First-principles data

According to DFT-PBEsol, the (110) surface of Fe2CoNi (space group P4/mmm) (4.1 Å film) has an electronic density of states near the Fermi level (within about 0.2 eV) of 0.739 states/eV per atom, a spin polarisation of the electronic states near the Fermi level of -60.67 % and a maximum local spin moment of 2.881 μB.
According to Stillinger-Weber (force field), a Cd1 Hg1 Se1 Te1(11-20) slab (space group R3m, no. 160) (t_film = 9.1 Å) has a specific surface energy of 0.56 J m-2.
According to DFT-PBEsol, a (010) film of TiSi (about 8 Å thick, with Hf for the outermost Ti) has an avg. NN distance rNN of 2.623 Å, a vertical height h between the lowest and highest atoms of 6.723 Å and a substituent–host NN distance in the slab of 2.629 Å.
According to DFT-PBE, an ordered Si0.5Ge0.5(100) slab (space group Imm2, no. 44) (d_slab = 7.9 Å, hydrogen termination) has an electron affinity (EA) of 3.32 eV.
Experimentally, undoped YVO4 (I41/amd) has a band gap of 3.5 eV. At the DFT-PBEsol level, a neutral vanadium vacancy defect in zircon-type yttrium orthovanadate (simulation box of 36 atoms) shows a theoretical largest spacing between adjacent energy levels near the Fermi level of 1.112 eV and a theoretical electronic gap between occupied and empty levels of 0.765 eV.
According to DFT-PBEsol, Ge3 S2 Se2 Sn2 Te1 (space group Cm, no. 8) (remark: doubtful: the cell and its end members may not have kept one structure) has an alloy formation enthalpy from the Cm parent compounds Sn2Ge3Se2Te3 and Sn2Ge3Se2S3 of 6.892 meV per atom.
According to HSEsol, the (11-20) surface of SnSi3 (space group R3m) (6.1 Å film, hydrogen-capped) has a theoretical direct band gap of 2.028 eV.
According to rev-vdW-DF2, 1T-PtSSe (remark: doubtful) has an electronic density of states near the Fermi level (within about 0.2 eV) of 0.094 states/eV per atom.
According to DFT-PBEsol, a substitutional zirconium impurity at the indium site in Au1 In1 Te2 (space group P3m1, no. 156) (1 in every 9 substituted) has an energy of substitution of -0.17 eV.
At the rev-vdW-DF2 level, a neutral tantalum vacancy defect in Hf1 Se4 Ta1 (space group P-3m1, no. 164) (24-site supercell, all Δμ = 0 relative to the elemental phases) shows an energy of formation of 3.05 eV.
At the PET-OMat-S+D3(BJ) (machine-learned potential) level, Mo1 S4 Sn1 (space group P-6m2, no. 187) shows a Voigt–Reuss–Hill shear modulus of 22.64 GPa, a Young's modulus (Voigt–Reuss–Hill average) of 59.32 GPa, a C11 of 176.0 GPa, a C12 of 53.04 GPa, a C13 of 12.91 GPa and a C33 of 52.98 GPa.
According to DFT-r2SCAN, a Pb1 Se1 Sn1 Te1(11-20) slab (space group R3m, no. 160) (t_film = 8.8 Å) has an electron affinity (EA) of 3.60 eV.
According to DFT-PBEsol, a neutral aluminum vacancy defect in Al2 Ga5 Sb7 (space group Imm2, no. 44) (28-site supercell, all Δμ = 0 relative to the elemental phases) (remark: doubtful) has an energy of formation of 2.03 eV.
At the PBE+D3(BJ) level, a sheet of GaTeCl (space group Pnnm) (1 layer) shows a directional harmonic mean hole mass ⟨1/mh*⟩⁻¹ of 0.339 m₀.
According to HSE06@PBE, a lanthanum tantalate(010) slab (space group P2/c, no. 13) (t_film = 17.0 Å) has a theoretical bandgap of 5.91 eV.
At the DFT (LDA) level, a freestanding sheet of rhombohedral germanium selenide (space group R3m, no. 160) (layer count 5) shows an energy of cleavage of 1.15 J m-2.
Measurements on ZrO2 (tetragonal, P42/nmc) find a smallest direct gap of 5.87 eV (film, nanostructure, 5 nm layers in Al2O3 nanolaminate, Al2O3 absorption subtracted, optical transmission and reflection). At the PBE0@PBE level, tetragonal zirconia shows a theoretical direct band gap of 6.901 eV.
According to DFT-PBE, a calcium ruthenium trioxide(100) slab (space group Pnma, no. 62) (t_film = 11.1 Å) has an electronic density of states near the Fermi level (within about 0.2 eV) of 0.580 states/eV per atom, a spin polarisation of the electronic states near the Fermi level of -22.35 % and a maximum local spin moment of 1.213 μB.
In experiments on the (111) surface of Mo (Im-3m), the work function is 4.4 eV (single crystal, (111) face, thermionic emission). At the DFT-PBE level, the (111) surface of Mo (space group Im-3m) (6.3 Å film) shows a work function of 3.91 eV.
At the PET-OMAD-S (machine-learned potential) level, the (11-20) surface of LiNbO3-type ZnGeO3 (space group R3c) (7.5 Å film) shows a specific surface energy of 1.16 J m-2.
According to DFT-PBEsol, Te substituting for I (11-fold site) in BaI2 (space group P-62m) (8.33% Te) has a net μ_spin per cell of 1 μB.
According to r2SCAN+D3(BJ), a neutral bismuth-on-gallium antisite in Bi1 Ga1 O3 (space group R3c, no. 161) (simulation box of 30 atoms) has a theoretical largest spacing between adjacent energy levels near the Fermi level of 2.586 eV and a theoretical electronic gap between occupied and empty levels of 2.586 eV.
According to PET-OMat-S+D3(BJ) (machine-learned potential), a neutral S vacancy (site 2 of 3) in Al4SeS3 (space group P3m1) (32-atom cell, from the pure elements) has an energy of formation of 3.90 eV.
According to DFT-PBEsol, an Al1 In1 Te3(0001) slab (space group R-3, no. 148) (t_film = 13.0 Å) (remark: doubtful) has a work function of 5.39 eV.